## Sc2GaN3 (I4/mmm)
DFT (PBEsol) results
cell volume per atom: 10.7 Å3/atom

## lithium magnesium borate (LiMgBO3) (P-1)
r2SCAN meta-GGA results
cell volume per atom: 9.5 Å3/atom

## Zr2ScPt3Pd3In3 (Imm2)
r2SCAN meta-GGA results
cell volume per atom: 17.8 Å3/atom

## PdPt3Ag2Ga2 (I4mm)
DFT (PBEsol) results
cell volume per atom: 15.0 Å3/atom

## SnSi3 (Pmmn), -3% uniaxial strain along [010]
DFT (PBEsol) results
cell volume per atom: 22.8 Å3/atom

## MgPtAl5 (P4/mmm)
DFT (PBEsol) results
cell volume per atom: 17.3 Å3/atom

## Ga3AsSb2 (P3m1), at 4 GPa
MACE-MPA-0 (machine-learned potential) results
cell volume per atom: 26.0 Å3/atom

## H2ScBr5 (P1)
rVV10 results
cell volume per atom: 25.5 Å3/atom

## B5PAsSb3 (R3m), -0.75% biaxial strain in the (10-10) plane
HSE06 hybrid DFT results
cell volume per atom: 15.5 Å3/atom

## A15 Cr3Pt, at 6 GPa
DFT-LDA results
cell volume per atom: 11.8 Å3/atom
experimental value: Cr3Pt (Pm-3n) at ambient pressure: volume 13.03 Å³/atom (diffraction)

## HgZnSeTe (I212121), at 8 GPa
r2SCAN meta-GGA results
cell volume per atom: 25.5 Å3/atom

## LaZn3Ga (I4mm)
SCAN+rVV10 results
cell volume per atom: 18.9 Å3/atom

## La2Al3Sn (Pmm2)
HISS results
cell volume per atom: 25.9 Å3/atom

## calcium metagermanate perovskite (Pnma), +1% uniaxial strain along [001]
SevenNet-l3i5 (machine-learned potential) results
cell volume per atom: 10.9 Å3/atom
experimental value: unstrained CaGeO3 (Pnma): volume 10.32 Å³/atom (diffraction)

## Zr4NiPd (I422)
HSE06 hybrid DFT results
cell volume per atom: 19.2 Å3/atom

## BaCaOTe (P63mc)
HSE06 hybrid DFT results
cell volume per atom: 30.9 Å3/atom